DFT results

MACE-MPA-0 (machine-learned potential) run on MoWGe2Si2 in Amm2, 1 + 1 superlattice finished: bulk modulus B0 = 202 GPa
DFT-LDA run on LaZn2 in P6/mmm finished: density of states within about 0.4 eV of the Fermi energy = 0.989 states/eV per atom
DFT (PBEsol) run on HfTiN in P-421m, 2 + 2 superlattice finished: density of states within about 0.4 eV of the Fermi energy = 0.488 states/eV per atom
DFT (PBE) run on TaNb5N6 in P-62m, hexagonal finished: computed band gap = 0.00 eV
r2SCAN meta-GGA run on Au3CuSn2Sb2 in P2, 2 + 2 superlattice finished: average bond length from Sn to its 6 closest atoms = 2.854 Å, average bond length from Sb to its 6 closest atoms = 2.867 Å
HSEsol run on BiSbS3, sheet, two layers, turned 180°, S over S finished: computed band gap = 1.20 eV
HSE06@PBE run on ordered GaAs0.5P0.5 in P2/m, monoclinic, periodic 1/1 multilayer finished: computed band gap = 0.94 eV; vs observed: GaAs0.5P0.5 (alloy, F-43m): band gap = 2.0 eV (300 K)
PBE0@PBE run on SnBiSbS4, sheet, two layers, parallel, S over Sb finished: computed band gap = 1.51 eV
DFT (PBE) run on TaTiCo4Al2 in P4/mmm, 1 + 1 superlattice finished: formation energy = -0.46 eV atom⁻¹
PBE+D3(BJ) run on ordered AlSe0.5S0.5, isolated sheet, parallel bilayer, Se-on-S stacking finished: lattice parameter a = 3.636 Å, average nearest-neighbour interatomic distance = 2.385 Å, thickness excluding van der Waals radii = 13.39 Å, interlayer separation d (center to center) = 8.561 Å
EAM (force field) run on FePdNiPt in P4/mmm, tetragonal, periodic 2/2 multilayer finished: mean atomic volume = 13.1 Å³ per atom
DFT (PBE) run on fcc Pd finished: direction-averaged Drude plasma frequency = 7.428 eV, direction-averaged ρλ = 4.146 10⁻¹⁶ Ω m²; vs observed: plasma energy = 6.5 eV (crystalline, Drude range up to 0.16 eV, damping 0.16 eV, optical)
DFT (PBEsol) run on Ag2GaAlS4 in I-4 finished: density = 4.399 g cm⁻³, average nearest-neighbour interatomic distance = 2.327 Å, lattice parameter a = 5.640 Å, c = 10.46 Å, average bond length from S to its 4 closest atoms = 2.390 Å
DFT (PBEsol) run on HfCrCN in P3m1, trigonal (remark: not the ground state) finished: mean atomic volume = 10.6 Å³ per atom
PBE+D4 run on BiSbSe3, isolated sheet, two stacked monolayers, same orientation, selenium above deeper-lying selenium (remark: doubtful) finished: EA = 4.97 eV
PET-OMAD-S (machine-learned potential) run on BaLaAl2Si2 in P6mm, hexagonal, periodic 1/1 multilayer finished: mean atomic volume = 24.9 Å³ per atom
PBE+D3(BJ) run on SnO2, isolated sheet finished: lattice parameter a = 3.215 Å, average nearest-neighbour interatomic distance = 2.117 Å, thickness excluding van der Waals radii = 2.035 Å
DFT (PBE) run on Cs2AgAuO2 in Amm2, orthorhombic, periodic 2/2 multilayer (remark: doubtful) finished: hole conductivity effective mass (directional harmonic mean) = 2.526 m_e
PET-MAD-S 1.6 (machine-learned potential) run on B3 AlSb finished: formation energy = -0.26 eV atom⁻¹; vs observed: formation enthalpy = -50.4 kJ/mol, or -0.261 eV per atom
LAK run on MnFe3Pt2Ni2 in Amm2, orthorhombic finished: net magnetic moment μ = 1.91 μB/atom
PBE+D3(BJ) run on MnBi2Te4, sheet finished: largest single-site spin moment (m_max) = 4.062 μB
DFT (PBE) run on Ti4Si3Ge in Pmmm finished: density of states within about 0.4 eV of the Fermi energy = 0.615 states/eV per atom
r2SCAN meta-GGA run on Co2PdPtNi2 in P3m1, trigonal, periodic 1/1 multilayer finished: density of states within about 0.4 eV of the Fermi energy = 0.988 states/eV per atom, spin polarisation near the Fermi level = -69.62 %, largest single-site spin moment (m_max) = 2.093 μB
PET-OMat-S (machine-learned potential) run on PdIrCo2Si4 in Pm, 1 + 1 superlattice finished: VRH shear modulus G = 80.85 GPa, isotropic Young's modulus in the Voigt–Reuss–Hill (VRH) scheme = 210.4 GPa, ω_max(Γ) of the simulation cell = 418.0 1/cm, ν_VRH = 0.301, longitudinal sound velocity vl (polycrystalline) = 5.842 km s⁻¹, transverse acoustic velocity vT in polycrystalline form = 3.115 km s⁻¹
PET-OMat-S (machine-learned potential) run on RuRhCo2 in P3m1, trigonal finished: mean atomic volume = 12.6 Å³ per atom
r2SCAN meta-GGA run on cubic perovskite LaAlO3 finished: CBM effective mass = 0.55 m_e
DFT-LDA run on ZrSnSe2S2 in P3m1, trigonal, periodic 4/4 multilayer finished: mean atomic volume = 23.0 Å³ per atom
HSE06+D3(BJ) run on SnS2, isolated sheet, parallel bilayer, S-on-Sn stacking finished: computed band gap = 2.19 eV
DFT-LDA run on In2GaSe4, isolated sheet, parallel-stacked bilayer, Se on top of Se finished: density of states within about 0.2 eV of the Fermi energy = 0.439 states/eV per atom
PET-OMat-S+D3(BJ) (machine-learned potential) run on In2MgZnSi2N6 in P1, triclinic, periodic 1/1 multilayer finished: bulk modulus B0 = 161 GPa
WC run on Ti2TaAlC2 in P63/mmc, hexagonal finished: density of states within about 0.4 eV of the Fermi energy = 0.347 states/eV per atom
DFT-LDA run on TaNbW2Ge2Si6 in Pc, 2 + 2 superlattice finished: density of states within about 0.4 eV of the Fermi energy = 0.259 states/eV per atom